DFT results

formula  space group  case  method  volume [Å³ per atom]  measured
MgCaGe  F-43m, cubic  -  SevenNet-l3i5 (machine-learned potential)  26.2  -
Bi  Fm-3m, cubic  -  DFT (PBEsol)  30.1  Bi (R-3m): volume = 35.38 Å³/atom (diffraction)
HfTiVN3  P3m1  +1.6% biaxial strain in the (11-20) plane  SevenNet-l3i5 (machine-learned potential)  10.1  -
AlB7P8  Fmm2, orthorhombic  -  r2SCAN+D3(BJ)  17.0  -